compound	space group	functional	ΔE<sub>f</sub> [eV atom⁻¹]	lab value
AuSe	C2/m	vdW-DF3-opt2	-0.06	formation enthalpy = -7.9 kJ/mol (monoclinic, 298 K)
Sr2ZnSn2OS6	P-421m	PBE	-1.22	-
γ′-Fe<sub>4</sub>N	-	vdW-DF-cx	-0.10	formation enthalpy = -11.1 kJ/mol (roaldite, 298.15 K)
alpha-GaF<sub>3</sub>	-	revPBE+D3	-2.51	formation enthalpy = -1163 kJ/mol (hexagonal)
orthorhombic FeHoO<sub>3</sub>	-	BLYP	-2.53	formation enthalpy = -1364 kJ/mol (298.15 K, solid-state electrochemical cells and DSC)
D022 Ni<sub>3</sub>V	-	r2SCAN	-0.22	-
hexagonal SnIrZr	P-62c	r2SCAN	-0.83	-
B11 AuTi	P4/nmm	vdW-DF2	-0.39	-
Li2MoO4	R-3	optB88-vdW	-2.39	formation enthalpy = -363.36 kcal/mol, or -2.251 eV/atom (298 K)
B27 FeB	-	PBE	-0.38	formation enthalpy = -0.369 eV/atom (orthorhombic)
C15 Ir<sub>2</sub>La	-	AM05	-0.66	-
thortveitite-type Mn<sub>2</sub>P<sub>2</sub>O<sub>7</sub>	-	LDA	-2.15	-
orthorhombic EuF<sub>3</sub>	-	r²SCAN+D3	-4.03	formation enthalpy = -1571 kJ/mol (298 K)
ZnAl2O4 spinel	Fd-3m	r²SCAN+D4	-2.94	formation enthalpy = -2071.1 kJ/mol, or -3.0665 eV/atom (cubic, 298 K)
trigonal Pb<sub>5</sub>Ge<sub>3</sub>O<sub>11</sub>	P3	optB86b-vdW	-1.53	-
MoSi2-type CuHf<sub>2</sub>	-	PET-OMat (a learned potential that was trained on PBE), at its own relaxed structure and not DFT's	-0.16	-
CaSnO3	Pnma	revPBE	-2.06	-
chalcopyrite ZnSnAs2	I-42d	PBE	-0.19	formation enthalpy = -58.6 kJ/mol
zircon-type TmPO<sub>4</sub>	-	r²SCANh	-3.37	formation enthalpy = -1965 kJ/mol (powder, 298.15 K, oxide-melt solution calorimetry)
spinel ZnGa2O4	Fd-3m	LAK	-2.07	-
covellite CuS	P63/mmc	r²SCAN+D3	-0.27	formation enthalpy = -53.1 kJ/mol (covellite, 298.15 K)
CuNb3O8	P21/c	PBEsol	-2.40	-
rhombohedral Sn<sub>2</sub>Na<sub>3</sub>ClF<sub>6</sub>	R-3c	r2SCAN	-2.57	-
hexagonal Mo<sub>3</sub>Ni<sub>2</sub>O<sub>8</sub>	P6<sub>3</sub>mc	PBE	-1.53	-